DFT results

LaYCuO4 [Aem2, No. 39], under biaxial strain of +2.4% in the (010) plane; DFT (PBE); volume per atom: 14 Å³/atom
dhcp aluminium [P6_3/mmc, No. 194], under biaxial strain of +1% in the (0001) plane; CHGNet 0.3.0 (machine-learned potential); volume per atom: 17 Å³/atom; vs expt.: unstrained Al (Fm-3m): volume 16.60 Å³/atom (diffraction)